vdW-DF3-opt2 predicts that a neutral Sc-on-Rh antisite in Sc3Rh2PdGa3 (P31m) (27-atom cell) has a DOS near E<sub>F</sub> (about ±0.4 eV) of 0.654 states/eV per atom.
HSE06 predicts that Mn substituting for Cu in CuSbSe (P213) (25% Mn) has a total spin magnetic moment of the cell of 2.551 μB and a largest atomic spin magnetic moment of 3.472 μB.
r2SCAN predicts that ordered CdSe<sub>0.6</sub>Te<sub>0.4</sub> (No. 44) has a calculated energy band gap of 0.75 eV. Experiment gives CdSe0.6Te0.4 (hexagonal, P63mc) a band gap of 1.55 eV (film, optical absorption).
vdW-DF2 gives Al<sub>6</sub>Rh<sub>3</sub>Co<sub>2</sub>Ru (No. 25) (remark: doubtful: it includes the strain energy of another functional's geometry) a formation energy of -0.76 eV atom⁻¹.
r2SCAN predicts that the (100) surface of Pd3Bi (Pmma) (21.1 Å film) has an average nearest-neighbor distance ⟨d<sub>NN</sub>⟩ of 2.832 Å, a vertical distance between the film's topmost and bottommost nuclei of 19.05 Å and a closest atom–atom distance of 2.791 Å.
HSE06@PBE gives a Se<sub>Br</sub> center in BeBr<sub>2</sub> (No. 72) (dopant: Se, 12.5%) a calculated widest DOS gap near the Fermi level E<sub>F</sub> of 3.823 eV, a calculated highest occupied to lowest unoccupied eigenvalue gap of 1.946 eV, a total spin magnetic moment of the cell of 1 μB and a largest atomic spin magnetic moment of 0.346 μB.
PBEsol gives a Si<sub>Ga</sub> center in GaZn<sub>3</sub>Ni<sub>3</sub> (No. 166) (1 out of 4) a DOS near E<sub>F</sub> (about ±0.4 eV) of 0.453 states/eV per atom.
vdW-DF-C09 gives the (100) face of MnTiO<sub>4</sub> (No. 119) (film thickness 7.4 Å) an EA of 5.76 eV.